formula  space group  case  lab value  theory  remark  calculated bandgap energy [eV]
wurtzite ZnSe  -  +3% uniaxial strain along [11-20], other dimensions held  ZnSe (P63mc): band gap 2.87 eV (at 15 K, by transmission spectroscopy, on a single crystal)  r2SCANh  -  2.28
tetragonal K₂LaReN₄  I4̄  -  -  HSEsol  -  2.85
tetragonal LaNiRuGe₂  I4̄m2  -  -  HSE12  -  0.00
CaSi4O4  I41/amd  -  -  DFT-PBEsol  -  0.85
monoclinic Rb₄BeAsP  Cm  -  -  DD-RSH-CAM  -  2.11
rhombohedral Ca₄ZnSe₅  R3̄m  -  -  DFT-PBEsol  -  1.83
ZrIrAs  P42/mmc  -  -  N12-SX  -  0.00
tetragonal Ta₄NbGa₃  I4/mmm  -  -  DFT-HSE06  -  0.00
monoclinic ScBiO₃  Cc  +1.5% uniaxial strain along [001]  -  B3PW91  -  4.25
Co2PtNi  Amm2  -4.5% biaxial strain in the (100) plane  -  DFT-PBEsol  -  0.00
tetragonal Sc₅MnPd₄  P4/mmm  no spin  -  WC  -  0.00
orthorhombic Te  Pnnm  -  Te (P3121): band gap 0.33 eV (298 K)  vdW-DF-cx  doubtful: the gap is so narrow that the bands may be crossed or inverted  0.08
monoclinic ordered In₀.₆₂₅Ga₀.₃₇₅As  C2/m  -  -  DFT-HSE06  -  0.00
SrAg6Si2  P4/mmm  -  -  DFT-HSE06  -  0.00
orthorhombic ordered In₀.₅Ga₀.₅As₀.₇₅Sb₀.₂₅  Fmm2  -  -  HSE03  -  0.25
monoclinic Sn₂HfSe₅S  Cm  on the lattice of Sn2PtSe5S  -  HSE06+D3(BJ)  -  0.84